[HSE06] MoV (Pm-3m): average volume per atom = 14.1 Å³/atom
[r²SCAN] ZrAgIn (P63/mmc): average volume per atom = 20.4 Å³/atom
[PET-MAD-S 1.6 (machine-learned potential)] NbRu2Ti (Fm-3m): average volume per atom = 15.4 Å³/atom
[PET-OMat-S (machine-learned potential)] V3W2 (I4/mmm): C44 = 32.80 GPa, Poisson's ratio (Voigt–Reuss–Hill average) = 0.400, aggregate compressional wave velocity VP = 4.848 km/s, S-wave velocity of the polycrystalline material = 1.981 km/s, θD from the mean sound velocity = 274.1 K
[HSE06] CsLiSe (P42/mmc): theoretical band gap = 1.75 eV
[HSE06] scandium niobate (ScNbO4) (C2/c): theoretical band gap = 4.93 eV; vs measured: ScNbO4 (P2/c): optical gap = 4.8 eV (from a fit with excitons, not a Tauc plot, at room temperature, by diffuse reflectance, on a powder)
[PET-OMAD-S (machine-learned potential)] YScIn (P4/nmm): lowest zone-center optical phonon frequency (negative if imaginary) = 72.83 cm⁻¹
[HISS] chalcopyrite-type zinc tin antimonide, -1% uniaxial strain along [110]: theoretical minimum direct band gap = 0.866 eV; vs measured: unstrained ZnSnSb2 (chalcopyrite, I-42d): band gap = 0.4 eV (298 K)